Computed values

Calculations on Ca2LaTl (I-4) with r2SCAN+rVV10 yield an E_f of -0.3 eV atom⁻¹.

With DFT-r2SCAN, we obtain for NiZr2NbTe6 (P-1) an E_f of -0.8 eV atom⁻¹.

Calculations on NbIrSn (F-43m) with DFT-PBE yield an E_f of -0.5 eV atom⁻¹.

Calculations on hexagonal Th5Sn3 (P6_3/mcm, #193) with DFT-r2SCAN yield an E_f of -0.6 eV atom⁻¹. As measured, it has a formation enthalpy of -510.4 kJ/mol, or -0.6612 eV/atom (298 K, direct synthesis calorimetry).